Computed values

* scheelite-type KRuO4, +1.5% biaxial strain in the (110) plane: PBE largest local spin magnetic moment μ_spin 0.467 μ_B [measured: unstrained KRuO4 (I41/a): ordered moment 0.57 μB (for Ru, 3.5 K, neutron powder diffraction)]